Calculated properties

CdHg4SeTe4 [R3m, no. 160] by GAM => average volume per atom 38.0 Å³/atom
nitrogen [C2/c, no. 15] by HSE06+D3(BJ) (remark: doubtful: it relaxed to a cell whose proportions differ from the given one's by over 8%; without LO-TO splitting) => highest-frequency Γ mode without LO–TO splitting 2557 1/cm [experiment: N2 (Pa-3): highest zone-centre phonon = 2328 cm⁻¹ (Raman)]
CsKH2S2 [Pm, no. 6] by PET-OMat-S (machine-learned potential) => frequency of the lowest Γ-point optical mode (negative values denote imaginary frequencies) 28.82 1/cm
GeSSe [Cc, no. 9] by LAK => formation energy -0.37 eV per atom
TiPt2S2Se4 [P3m1, no. 156], -0.5% (0001) biaxial strain by HSE06+D3(BJ) => theoretical band gap Eg 0.00 eV
trirutile magnesium tantalate, -1.6% axial strain in the [110] direction by DFT-PBEsol (remark: without LO-TO splitting) => highest-frequency Γ mode without LO–TO splitting 888 1/cm
Ag2CdPbTe4 [I-42m, no. 121] by DFT-HSE06 => DOS within ~0.2 eV of EF 0.039 states/eV per atom
Hg4S3Te [Pmn21] by DFT-HSE06 => theoretical band gap Eg 0.28 eV
Mg2Ge4Te2SSe3 [Cm, no. 8] by PET-OMAD-S (machine-learned potential) => bulk modulus B 37 GPa
Eu2Cu2SiGe [P-6m2] by DFT-r2SCAN => polycrystalline shear wave velocity 2.323 km s⁻¹, Debye temperature derived from elastic moduli 277.9 K
Cs4Mg2Cd2As3P [Fmm2] by OFR2 (remark: doubtful: it includes the strain energy of another functional's geometry) => formation energy -0.62 eV per atom
LiYPtPb [F-43m, no. 216] by DFT-PBEsol => formation energy -0.77 eV per atom
Ag2CuAl4 [P4/mmm, no. 123] by DFT-HSE06 => theoretical band gap Eg 0.00 eV
lanthanum vanadate [I4_1/a, no. 88], starting from the I41/a structure by DFT-PBEsol => bulk modulus B 136 GPa [experiment: LaVO4 (P21/c): bulk modulus = 99 GPa (equation of state)]
SrHfCuAs2 [I-4m2, no. 119] by PET-OMat-S (machine-learned potential) => Hill shear modulus 23.43 GPa, Young's modulus E in the Hill approximation 61.94 GPa, elastic stiffness c11 103.0 GPa, elastic stiffness c12 47.30 GPa, elastic stiffness c13 35.18 GPa, elastic stiffness c33 84.67 GPa
zirconium disulfide [R-3m, no. 166], -1.5% (0001) biaxial strain by MACE-MPA-0+D3(BJ) (machine-learned potential) => E_strain 5.577 meV per atom, average in-plane stress (tensile positive) -2.693 GPa
SnSi4C3Ge2 [Cm, no. 8] by HSE12 (remark: doubtful) => theoretical minimum direct band gap 0.561 eV
Ca2Pt5AuAl4 [Cmmm, no. 65] by HSE12 (remark: doubtful) => DOS within ~0.4 eV of EF 0.227 states/eV per atom
beta-tellurium trioxide, +1.6% (10-10) biaxial strain by DFT (LDA) => average volume per atom 11.6 Å³/atom [experiment: unstrained TeO3 (R-3c): volume = 11.35 Å³/atom (diffraction)]
InTiZnGa [Pmmm, no. 47] by PET-MAD-S 1.6 (machine-learned potential) => bulk modulus B 87 GPa
TaV2W2Mo [Amm2, no. 38] by DFT-r2SCAN => electron-phonon coupling constant λ 0.425, mean free path le of conduction electrons at room temperature 7.731 nm
ScAgGa [Imm2, no. 44] by PET-OMat-S (machine-learned potential) => average volume per atom 18.9 Å³/atom
HgBe4S5 [I-4m2, no. 119] by DFT-PBEsol => Hill shear modulus 48.42 GPa, Young's modulus E in the Hill approximation 122.9 GPa, elastic stiffness c11 159.3 GPa, elastic stiffness c12 33.48 GPa, elastic stiffness c13 66.47 GPa
Ta2CO [P-3m1] by OFR2 => formation energy -0.94 eV per atom